Task: estimate the r2SCANh result for scandium trichloride (ScCl3) in R-3, #148.
Answer: calculated minimum direct energy gap 5.21 eV

Q: What does r2SCAN meta-GGA give for PbVO3Cl in Pnma?
A: The formation energy per atom is -2.09 eV per atom.

Task: estimate the rVV10 result for rock-salt rubidium chloride in Fm-3m, #225.
Answer: shear modulus of a randomly oriented polycrystal 8.83 GPa, orientation-averaged Young's modulus 23.0 GPa, isotropic Poisson's ratio 0.300, elastic modulus C11 47.8 GPa, elastic modulus C12 4.8 GPa and elastic modulus C13 4.8 GPa
Measurements on it find a shear modulus of 7.8 GPa, a Young's modulus of 21 GPa (cubic, polycrystal, 293 K), a Poisson's ratio of 0.295 (rock salt, 298 K, Hill average of single-crystal elastic constants, ultrasonic pulse), a C11 of 36.1 GPa (single crystal, 300 K) and a C12 of 6.3 GPa (rocksalt).

Q: What does r2SCAN+D3 give for NiCO3 in R-3c (remark: D3 may have made this false)?
A: The cell length a is 4.585 angstrom and the cell parameter along the c axis is 14.563 angstrom.
As measured, it has a = 4.602, c = 14.729 Å (calcite structure, powder, 300 K, energy-dispersive XRD).

Q: What does PBE0 give for sodium indate (NaInO2) in R-3m, #166 (r2SCAN-optimized structure)?
A: The calculated minimum direct energy gap is 4.38 eV.
Measurements on it find a band gap of 3.9 eV (powder).

Task: estimate the rVV10 result for A15 trimolybdenum silicide.
Answer: cell length a 4.940 angstrom
When it is measured, a = 4.89 Å (cubic).

Q: What does DFT-LDA give for Ba4Ru3O10 in Cmce?
A: The bulk elastic modulus is 125 GPa.
As measured, it has a bulk modulus of 113.3 GPa (X-ray diffraction to 5.4 GPa).

Task: estimate the r2SCAN+rVV10 result for orthorhombic SiS2 in Ibam.
Answer: calculated electronic band gap 3.09 eV